DFT results

We ran PBEsol on In4NAs3 (Pmm2) and found that its atomic volume is 24.4 Å^3/atom.
We ran LDA on V2MoN3 (R32) and found that its atomic volume is 8.8 Å^3/atom.
Experimentally, KCl (Fm-3m) has a volume of 31.15 Å³/atom (diffraction). When rocksalt KCl (Fm-3m) is calculated with PET-OMAD-S (machine-learned potential), the atomic volume is 30.4 Å^3/atom.
We ran r2SCAN on CsScC2S6 (R-3) and found that its atomic volume is 26.6 Å^3/atom.
When W2TaMo3 (Cmm2) is calculated with PBEsol, the atomic volume is 15.8 Å^3/atom.
When ordered In0.4Al0.6P (I-4m2) (at 1 GPa) is calculated with PBE0, the atomic volume is 22.1 Å^3/atom.
We ran r2SCAN on YTlS2 (R-3m) and found that its atomic volume is 26.2 Å^3/atom.
Experiment gives TiBr3 (R-3) at ambient pressure a volume of 28.21 Å³/atom (diffraction). When beta-TiBr3 (at 3 GPa) is calculated with rVV10, the atomic volume is 25.0 Å^3/atom.